According to DFT-r2SCAN, NiAuSn8 (C222) has a volume of 24.1 Å³ per atom.
According to WC, Ti2Mo2AgCu5 (P4mm) has a net moment of 0.05 μB per atom.
According to HSE03, MnFe2Pt9 (P4/mmm) (remark: not the ground state) has a volume of 14.9 Å³ per atom.
According to DFT-r2SCAN, Rb2LaLuTe4 (P2/m) (remark: doubtful) has a mean electron mass of 0.50 electron masses.
According to DFT-PBEsol, Ti2GaC (R3m) (ε_[1-100] = -1%, uniaxial) has a volume of 13.3 Å³ per atom.
At the DFT-HSE06 level, NaAlAs (C2/m) shows a computed band gap of 0.39 eV.
At the DFT-HSE06 level, Ru2As2TeSe (P-1) (2 GPa) shows a computed smallest direct gap of 1.666 eV.
At the N12-SX level, Cu2HgSnS4 (I-42m) (ε_biax = -1% in the (001) plane) shows a computed band gap of 0.80 eV. When unstrained Cu2HgSnS4 (I-42m) is measured, the band gap is 0.9 eV (powder, diffuse reflectance).
At the MACE-MPA-0 (machine-learned potential) level, ordered Cd0.125Zn0.875 (Fm-3m) shows a lowest optical phonon at the zone centre (negative if imaginary) of 47.09 cm⁻¹.
According to DFT-r2SCAN, In3GaAlSb5 (Imm2) has a mean electron mass of 0.03 electron masses.
According to PET-OMat-S (machine-learned potential), Au5AgP (P4/mmm) has a volume of 18.2 Å³ per atom.
At the DFT-PBEsol level, GaAl4Sb2As3 (I-4m2) (remark: without LO-TO splitting) shows a top optical phonon of 360 cm⁻¹.
At the SCAN level, SrCaMo2O8 (I-4) (remark: doubtful: it includes the strain energy of another functional's geometry) shows an energy of formation of -2.82 eV per atom.
At the rMS-RPBEl level, ordered Zr0.8Ti0.2N (R-3m) shows a computed band gap of 0.00 eV.
At the optB88-vdW level, CaLaPt2Si4 (Amm2) shows an energy of formation of -0.88 eV per atom.
At the DFT-r2SCAN level, AgInAl5 (P4/mmm) shows a volume of 19.2 Å³ per atom.
At the DFT-HSE06 level, DyRu2BP (Cmcm) (-1.5% biaxial strain in the (001) plane) shows a net moment of 1.01 μB per atom.
At the DFT-r2SCAN level, zirconium silicate (Cmmm) shows a density of 4.929 g/cm³, a mean distance to the nearest neighbour of 1.848 Å, a lattice constant a of 6.354 Å, a lattice constant b of 6.556 Å, a lattice constant c of 2.965 Å and a mean distance from the Zr site to its 6 nearest neighbours of 2.075 Å. In experiments on ZrSiO4 (zircon, I41/amd), the density is 4.7 g/cm³ (mineral).
At the DFT-HSE06 level, monoclinic aluminum niobate (ε = +1.5% along [010], all other strain components zero) (remark: doubtful) shows a mean electron mass of 1.29 electron masses.
At the DFT-PBEsol level, Lu3ScSb4 (Pm-3m) (ε_[111] = -3%, uniaxial) (remark: doubtful) shows an energy relative to the unstrained cell of 2.723 meV/atom.
At the WC level, AgGa2PSe2 (I-4m2) shows an onset of strong absorption (10 per μm) of 1.988 eV, a reflectance at 589 nm of 31.07 %, a refractive index at 589 nm of 3.419, an extinction coefficient at 589 nm of 0.558, a refractive index at 193 nm of 1.954 and an extinction coefficient at 193 nm of 2.380.
At the M06 level, ε-molybdenum trioxide ((001)-plane biaxial strain: -1.5%, cell clamped out of plane) shows a computed smallest direct gap of 4.837 eV and a median energy of the optical transitions of 8.187 eV. Measurements on MoO3 (orthorhombic alpha-MoO3, Pnma) find a smallest direct gap of 3.2 eV (nanostructure, diffuse reflectance spectroscopy).
At the PBEsol+DMFT level, Y3Pd2Mg (P4/mmm) shows a largest lasting moment of a d shell in the paramagnet of 0.000 μB, a largest instantaneous moment of a d shell of 0.749 μB and a mass enhancement of the quasiparticles of 1.005.
At the MACE-MPA-0 (machine-learned potential) level, GaB4NP4 (R3m) (remark: without LO-TO splitting) shows a top optical phonon of 802 cm⁻¹.
According to DFT-r2SCAN, In3Ga2BSb6 (P3m1) ((11-20)-plane biaxial strain: +2%, cell clamped out of plane) has a computed band gap of 0.00 eV.
At the DFT-r2SCAN level, NiAuCuIn (P42/mmc) shows a volume of 14.8 Å³ per atom.
According to DFT-PBEsol, Pb2CdSnS4 (R-3m) has a bulk modulus of 66 GPa.
According to vdW-DF2, NaAg2LaP2 (P-3m1) has a volume of 23.4 Å³ per atom.
According to rMS-RPBEl, Mg4PbSiO8 (P3m1) has a volume of 12.0 Å³ per atom.
According to MACE-MPA-0 (machine-learned potential), Ag2ZnSnS3Te (Cm) has a volume of 25.6 Å³ per atom.
According to SOGGA, FeIr6Cu (P4/mmm) (-3.6% uniaxial strain along [110]) (remark: doubtful) has an energy relative to the unstrained cell of 23.87 meV/atom and a uniaxial stress, positive in tension of -20.79 GPa.
At the DFT-HSE06 level, CrPt2Cd (P4/mmm) (with the lattice vectors of CrPt2Ag) shows a net moment of 0.00 μB per atom.